First-principles data

## calcium ferrite-type NaV2O4
r2SCAN+U results
average volume per atom: 10.1 Å³/atom
experimental value: NaV2O4 (C2/c): volume = 11.58 Å³/atom (293 K, diffraction)

## K2PtSbAs (P21)
r²SCAN results
average volume per atom: 25.8 Å³/atom

## TiWRu8 (Amm2), non-spin-polarized
r²SCAN results
average volume per atom: 14.0 Å³/atom

## rhombohedral TiF3
r²SCAN results
average volume per atom: 14.3 Å³/atom
experimental value: volume = 14.53 Å³/atom (diffraction)